La2PtRhP2 in No. 187 / DFT-PBEsol / volume: 20 Å³/atom
In4P2AsSb in No. 156, at a pressure of 1 GPa / DFT (r2SCAN) / volume: 28 Å³/atom
CsRb2NbSe3Te in No. 8 / MACE-MPA-0 (machine-learned potential) / volume: 41 Å³/atom
Pd4In3GaSn4 in No. 215 / hybrid DFT (HSE06) / volume: 22 Å³/atom
Ba2In in I4/mcm / DFT (r2SCAN) / volume: 49 Å³/atom
2H-SnS2 / r²SCAN+rVV10 / volume: 23 Å³/atom
TiS3 in No. 11 / HSE06+D3 / volume: 18 Å³/atom; vs experimental value: volume = 18.12 Å³/atom (293 K, diffraction)
AuAlS2 in I-42d / TM / volume: 21 Å³/atom
W3SiGe5 in No. 5 / r²SCAN+D3(BJ) / volume: 15 Å³/atom
CaRhP in I41md / TM / volume: 19 Å³/atom
Li2InAlSeS3 in No. 1, under biaxial strain of -0.8% in the (001) plane / DFT-PBEsol / volume: 22 Å³/atom
Y3CuPbS7 in P63 / hybrid DFT (HSE06) / volume: 22 Å³/atom
CaAl2Cu4 in No. 139 / DFT-PBEsol / volume: 15 Å³/atom
β′-MoO3, under biaxial strain of -1% in the (001) plane / DFT (r2SCAN) / volume: 13 Å³/atom; vs experimental value: unstrained MoO3 (P21/c): volume = 13.34 Å³/atom (diffraction)
Ca2Co4B4ON in Cmmm / DFT-PBEsol / volume: 10 Å³/atom
ZrAg5 in No. 123 / r²SCAN+rVV10 / volume: 18 Å³/atom
Pd3Ag in Cmmm / EAM (force field) / volume: 15 Å³/atom
Sc2Ge in No. 194 / r²SCAN-L / volume: 19 Å³/atom
NbVO5 in No. 31, under biaxial strain of +0.8% in the (001) plane / vdW-DF3-opt1 / volume: 13 Å³/atom
Ba2AuO3 in No. 71 / GAM / volume: 20 Å³/atom
Ta2W2Mo in No. 107 / DFT-PBEsol / volume: 16 Å³/atom
CsRbSe2 in No. 26 / PET-OMAD-S+D3(BJ) (machine-learned potential) / volume: 32 Å³/atom
Li4CdN2 in No. 166 / DFT-PBEsol / volume: 11 Å³/atom
In3AlSb4 in No. 121 / DFT (LDA) / volume: 32 Å³/atom